Calculated properties

Formula & Symmetry & System & Method & Remark & Result & lab value \\
\hline
hexagonal ZnTi2N & P63/mmc, no. 194 & substitutional antimony on the zinc site (Sb_{Zn}), on 1 of 8 sublattice sites & DFT (r2SCAN) & - & a 3.009 angstrom; lattice parameter c 13.38 angstrom; average distance from the dopant site to its 12 nearest neighbors 2.925 angstrom; lattice volume change on a per-atom basis 0.847 % & - \\
cubic Ga12Mn & Im-3, no. 204 & - & DFT (PBEsol) & - & density of states within about 0.4 eV of the Fermi energy 0.356 states/eV per atom; spin polarization around the Fermi energy 0.84 %; largest single-site spin moment (m_max) 0.589 μ_B & - \\
monoclinic Ca6O5F & C2/m, no. 12 & (010)-oriented surface, slab thickness = 5.1 Å & r2SCAN+D3(BJ) & - & density of states within about 0.2 eV of the Fermi energy 0.262 states/eV per atom & - \\
orthorhombic Ge2N2O & Cmc21, no. 36 & substitutional rhenium on the germanium site (Re_{Ge}), 8.33% Re doping & GW (G0W0 from r2SCAN) & - & theoretical widest band gap in the vicinity of the Fermi level 2.269 eV; theoretical occupied-unoccupied gap 1.927 eV & - \\
trigonal RuTa2 & P-3m1, no. 164 & substitutional gold on the ruthenium site (Au_{Ru}), on 1 of 12 sublattice sites & PET-OMat-S (machine-learned potential) & - & substitution energy E_sub 1.50 eV & - \\
triclinic GaPOS3 & P1, no. 1 & neutral gallium vacancy (V_{Ga}), 36-site supercell & hybrid DFT (HSE06) & - & mean outward NN displacement Δr around the defect 0.266 angstrom; largest host-atom relaxation distance 1.105 angstrom & - \\
orthorhombic Ni2MgH3 & Cmce, no. 64 & (110)-oriented surface, slab thickness = 8.0 Å & DFT (PBEsol) & - & work function φ 4.06 eV & - \\
rhombohedral PbHgO3 & R-3, no. 148 & (11-20)-oriented surface, slab thickness = 5.8 Å & MACE-MPA-0 (machine-learned potential) & - & surface energy per unit area 0.41 J/m^2 & - \\
rhombohedral TlCsO2 & R-3m, no. 166 & (11-20)-oriented surface, slab thickness = 5.3 Å & DFT (PBEsol) & - & E_vac − E_VBM 4.20 eV & - \\
monoclinic NaO2Br & P21/c, no. 14 & (010)-oriented surface, slab thickness = 5.7 Å & DFT (r2SCAN) & - & E_vac − E_VBM 4.80 eV & - \\
orthorhombic AuIrCa & Imma, no. 74 & - & DFT (r2SCAN) & - & theoretical band gap 0.00 eV & - \\
hexagonal HfN & P63/mmc, no. 194 & - & DFT (PBEsol) & - & cell volume per atom 11.4 A^3/atom & HfN (Fm-3m): volume 11.53 Å³/atom (diffraction) \\
rhombohedral GeRhTe3 & R-3, no. 148 & free-standing 2D crystal, 1-layer-thick film & DFT (r2SCAN) & doubtful: it includes the strain energy of another functional's geometry & heat of formation -0.29 eV/atom & - \\
cubic CrNaCs2F6 & Fm-3m, no. 225 & (110)-oriented surface, slab thickness = 6.1 Å & DFT (PBEsol) & - & E_vac − E_VBM 4.07 eV & - \\
tetragonal Ru3NbTaCa & I4/mmm, no. 139 & - & DFT (r2SCAN) & - & density 9.929 g/cm^3; mean NN distance 2.723 angstrom; a 4.500 angstrom; lattice parameter c 20.39 angstrom; mean Nb–neighbor distance (8 nearest neighbors) 2.703 angstrom; mean Ta–neighbor distance (8 nearest neighbors) 2.703 angstrom & - \\
2H-CuYO2 & - & substitutional tungsten on the copper site (W_{Cu}), on 1 of 8 sublattice sites & DFT (r2SCAN) & - & total magnetization of the cell 1 μ_B & - \\
Fe8CoRhPt2 & C2/m & - & DFT (PBEsol) & - & density of states within about 0.4 eV of the Fermi energy 0.903 states/eV per atom; spin polarization around the Fermi energy -44.67 %; largest single-site spin moment (m_max) 2.755 μ_B; energy of mixing ΔE_mix (reference states: Fe4RhPt and Fe4CoPt, both in space group Cmmm) -0.044 meV/atom & - \\
Ti2Rh & I4/mmm & K substituting for Ti, 1 in 18 & r2SCAN+SOC & doubtful: it includes the strain energy of another functional's geometry & substitution energy E_sub 5.92 eV & - \\
monoclinic CuBSSe & Cc, no. 9 & (010)-oriented surface, slab thickness = 14.4 Å & DFT (LDA) & - & electron affinity χ 4.16 eV & - \\
tetragonal Pt4Rh4W & I4/mmm, no. 139 & (100)-oriented surface, slab thickness = 8.2 Å & DFT (LDA) & - & work function φ 5.20 eV & - \\
RhCu5 & R32 & - & MACE-MPA-0 (machine-learned potential) & - & min. optical phonon freq. at Γ (imag. as negative) 100.9 cm-1 & - \\
triclinic In2SiS3 & P-1, no. 2 & free-standing 2D crystal, number of layers: 2 & r2SCAN+rVV10 & - & direction-averaged hole mass m_h (harmonic mean) 1.117 mₑ & - \\
hexagonal InAuY & P-62m, no. 189 & (10-10)-oriented surface, slab thickness = 6.6 Å & hybrid DFT (HSE06) & - & theoretical band gap 0.00 eV & - \\
monoclinic SrGeP2O8 & C2/m, no. 12 & substitutional tin on the phosphorus site (Sn_{P}), on 1 of 8 sublattice sites & DFT (r2SCAN) & - & theoretical widest band gap in the vicinity of the Fermi level 3.463 eV; theoretical occupied-unoccupied gap 0.732 eV & - \\
monoclinic TaLi3O4 & P2/c, no. 13 & substitutional nitrogen on the oxygen site (N_{O}) (5-fold site), on 1 of 16 sublattice sites & DFT (r2SCAN) & doubtful & theoretical widest band gap in the vicinity of the Fermi level 2.971 eV & undoped TaLi3O4 (alloy, Fm-3m): band gap 4.65 eV \\
rhombohedral Be4SeO7 & R3, no. 146 & - & DFT (r2SCAN) & - & cell volume per atom 8.5 A^3/atom & - \\
scheelite-type CrErO4 & - & (001)-oriented surface, slab thickness = 5.6 Å & DFT (PBEsol) & - & work function φ 4.78 eV & - \\
monoclinic InYGeS4 & P21, no. 4 & substitutional scandium on the yttrium site (Sc_{Y}), on 1 of 4 sublattice sites & DFT (PBEsol) & - & substitution energy E_sub 0.79 eV & - \\
Pd3NbZr4 & - & slab model of the (110) surface, approximately 7 Å thick & DFT (r2SCAN) & - & density of states within about 0.2 eV of the Fermi energy 1.256 states/eV per atom & - \\
monoclinic Hf3Ca2O8 & C2/m, no. 12 & (110)-oriented surface, slab thickness = 10.9 Å & DFT (LDA) & doubtful: it includes the strain energy of another functional's geometry & surface energy per unit area 1.38 J/m^2 & - \\
tetragonal Mn2BaPAs & I4mm, no. 107 & - & DFT (LDA) & - & spin polarization around the Fermi energy -22.85 %; largest single-site spin moment (m_max) 1.743 μ_B & - \\
tetragonal Al5Ni2Co2Ir & P4mm, no. 99 & - & DFT (PBEsol) & - & density of states within about 0.2 eV of the Fermi energy 0.429 states/eV per atom; spin polarization around the Fermi energy 15.50 %; largest single-site spin moment (m_max) 0.537 μ_B & - \\